Computed values

With WC, we obtain for ordered NiNbSi1.5Ge0.5 [P4mm] (keeping the Ni2Mo2Si3Ge lattice) a density of states N(E) averaged over approximately E_F ± 0.2 eV of 0.682 states/eV per atom.
Experimentally, CePt (Cmcm) has a volume of 23.78 Å³/atom (diffraction). With PET-OMat-S (machine-learned potential), we obtain for CePt [Pm-3m] a volume per atom of 22.8 Å^3/atom.
With r2SCAN, we obtain for NbIrCo2 [Amm2] (uniaxial [010] strain of -1%) a density of states N(E) averaged over approximately E_F ± 0.2 eV of 0.743 states/eV per atom, an E_strained − E_unstrained of 1.663 meV per atom and a tension-positive uniaxial stress of -4.043 GPa.
Calculations on Al2B5N4As3 [Imm2] with r2SCAN yield a density of states N(E) averaged over approximately E_F ± 0.4 eV of 0.133 states/eV per atom.
Calculations on Ti3VN4 [Cmmm] with PET-OMAD-S (machine-learned potential) yield a softest optical mode frequency at q = 0 (negative if unstable) of -95.81 cm^-1.
With optB86b-vdW, we obtain for TaAgCu4 [F-43m] a density of states N(E) averaged over approximately E_F ± 0.2 eV of 0.297 states/eV per atom.
Calculations on ZrTa2Zn3 [P4/mmm] with PBEsol yield a volume per atom of 16.2 Å^3/atom.
With WC, we obtain for Hf4Co2Cu [R-3m] a density of states N(E) averaged over approximately E_F ± 0.2 eV of 1.026 states/eV per atom.
Calculations on SnGeSTe [Pm] (+1.5% uniaxial strain along [010]) with r²SCAN+rVV10 yield a maximum first-shell bond length around tellurium of 2.926 Å and a ⟨ε_⊥⟩ of -0.566 %.
Calculations on CuAl3P2S2 [P-4m2] with PBEsol (remark: without LO-TO splitting) yield a top zone-centre optical mode of 476 cm^-1.
Calculations on K2PbBr6 [I4/m] with PBEsol+D3 yield a volume per atom of 31.5 Å^3/atom.
In the lab, Ar (solid, Fm-3m) at ambient pressure shows an electron mass of 0.45 m_e (from Wannier series of methyl iodide impurity, impurity absorption spectra). Calculations on fcc Ar [Fm-3m] (at 4 GPa) with rVV10 yield an average electron effective mass of 0.46 m_0.
Measurements on CaWO4 (I41/a) find a volume of 13.03 Å³/atom (diffraction). Calculations on CaWO4 [I41/a] with MACE-MPA-0 (machine-learned potential) yield a volume per atom of 13.7 Å^3/atom.
Calculations on C26H10N4S4 [P-1] with rev-vdW-DF2 (remark: doubtful) yield an average electron effective mass of 1.34 m_0.
With PBEsol, we obtain for Rh3Ni3Ru2Al8 [P4mm] a volume per atom of 12.6 Å^3/atom.
With rVV10, we obtain for C26H16Te2 [P2_1/c] a ΔH_f of -0.01 eV atom⁻¹.